Within SevenNet-0 (machine-learned potential), IrAlO4 in I41md (at 5 GPa) is found to have a volume of 9.9 A^3/atom.
Pt2Si3 (platinum silicide) in P6_3/mmc, no. 194 (ε_[11-20] = +1%, uniaxial) was studied in GGA-PBEsol, where its volume equals 15.8 A^3/atom.
the Ta-Nb compound Ta4Nb5 in P-3m1, no. 164 was studied in r²SCAN, where its volume equals 18.0 A^3/atom.
the Ti-Pd-Hg compound TiPdHg2 in P4/mmm, no. 123 was studied in MS-PBEl (remark: not the ground state), where its volume equals 18.4 A^3/atom.
HfZr2PdNi3Sb4 in Pm, no. 6 ((001) plane strained biaxially by +0.8%) was studied in GGA-PBEsol, where its volume equals 19.0 A^3/atom.
Within HSE, alpha-NbO2 is found to have a volume of 11.6 A^3/atom. In experiments on NbO2 (I41/a), the volume is 11.72 Å³/atom (diffraction).
the V-Ru compound V3Ru2 in P4/mmm, no. 123 ((110) plane strained biaxially by +2%) was studied in GGA-PBEsol, where its volume equals 13.3 A^3/atom.
Within r²SCAN, Cs2PdHgBr6 (cesium palladium mercury bromide) in I4/mmm, no. 139 (ε_[100] = -1%, uniaxial) is found to have a volume of 34.7 A^3/atom.
Mo2Co3Si4 (molybdenum cobalt silicide) in Imm2, no. 44 ((001) plane strained biaxially by +1.2%) was studied in r²SCAN, where its volume equals 13.7 A^3/atom.
BaLa2O4 (barium lanthanum oxide) in Cmcm, no. 63 was studied in r²SCAN, where its volume equals 18.3 A^3/atom.
Within r²SCAN, InGa5P2Bi4 in P3m1 is found to have a volume of 28.8 A^3/atom.
Within GGA-PBEsol, the Gd-Cu compound GdCu2 in Imma, no. 74 ((001) plane strained biaxially by -1.5%) is found to have a volume of 17.2 A^3/atom.
Sr3Rh7Cu2 in R-3m (at 2.5 GPa) was studied in PET-OMat-S (machine-learned potential), where its volume equals 17.8 A^3/atom.
Rh4NiCu5 in P3m1 (+0.5% biaxial strain in the (0001) plane) was studied in GGA-PBEsol, where its volume equals 12.4 A^3/atom.
Within GGA-PBEsol, FeCo3B2 (iron cobalt boride) in Fmm2, no. 42 is found to have a volume of 8.5 A^3/atom.
MoCo4Al5 in P4/mmm (+1.2% biaxial strain in the (001) plane) was studied in optPBE-vdW, where its volume equals 12.5 A^3/atom.